Simulation summary

Formula & Symmetry & Case & measured & Functional & Remark & Result \\
\hline
NaLi2VO4 & Pmn21, No. 31 & - & - & PBE+U & - & largest spin moment on one atom 0.000 μB \\
InGa3Al2N6 & Cm, No. 8 & +1% uniaxial deformation along [010] & - & RPBE & - & mean electron mass 0.20 electron masses \\
B2 MgTl & - & -0.75% isotropic strain within the (001) plane & - & PET-MAD-S 1.6 (machine-learned potential) & - & lowest optical phonon at the zone centre (negative if imaginary) 146.4 cm⁻¹ \\
RuCo3GeSi3 & R3, No. 146 & - & - & LDA & - & net moment 0.08 μB per atom \\
WC-type niobium(III) nitride & - & under 10 GPa & - & PBE & without LO-TO splitting & top optical phonon 557 cm⁻¹ \\
Ga2B3P5 & Imm2, No. 44 & - & - & MACE-MPA-0 (machine-learned potential) & - & bulk modulus 102 GPa \\
InGaAl5As7 & Cm, No. 8 & -2% uniaxial deformation along [010] & - & PET-OMat-S (machine-learned potential) & - & energy relative to the unstrained cell 3.102 meV/atom; uniaxial stress, positive in tension -2.038 GPa \\
orthorhombic lithium selenoindate & - & -1% isotropic strain within the (010) plane & - & PBEsol & - & longest distance from In to its first shell of neighbours 2.592 Å; strain normal to the (010) plane 1.082 % \\
bismuth oxyselenide & I4/mmm, No. 139 & - & - & PBE0@PBE & - & calculated band gap 1.82 eV \\
zinc silicon nitride & R-3m, No. 166 & applied [0001]–[11-20] shear of +5.4% & - & PBE & - & calculated band gap 1.78 eV \\
diindium trioxide & P-4m2, No. 115 & - & In2O3 (cubic bixbyite, Ia-3): highest zone-centre phonon = 628 cm⁻¹ (powder, 300 K, Raman scattering) & PBEsol & without LO-TO splitting & top optical phonon 598 cm⁻¹ \\
BaPbTi2O6 & Fm-3m, No. 225 & - & - & PET-OMAD-S+D3(BJ) (machine-learned potential) & - & volume 12.1 Å³ per atom \\
Ag2Nb3S6Te & Amm2, No. 38 & - & - & PET-OMAD-S (machine-learned potential) & - & energy of formation -0.91 eV per atom \\
ordered Ba0.5Sr0.5ZrO3 & Amm2, No. 38 & +2.4% uniaxial deformation along [001] & - & AM05 & - & hole mass (harmonic mean over directions) 1.429 m_e \\
BiSbSeTe2 & C2/m, No. 12 & +1.6% biaxial strain parallel to (100), zero out-of-plane strain & - & r²SCAN+D3(BJ) & - & mean distance to the nearest neighbour 3.013 Å; shortest distance from Sb to its first shell of neighbours 2.967 Å; longest distance from Sb to its first shell of neighbours 3.088 Å \\
LaCeCu2Sn2 & P-3m1, No. 164 & +3% isotropic strain within the (11-20) plane & - & PBE & - & strain normal to the (11-20) plane -1.895 % \\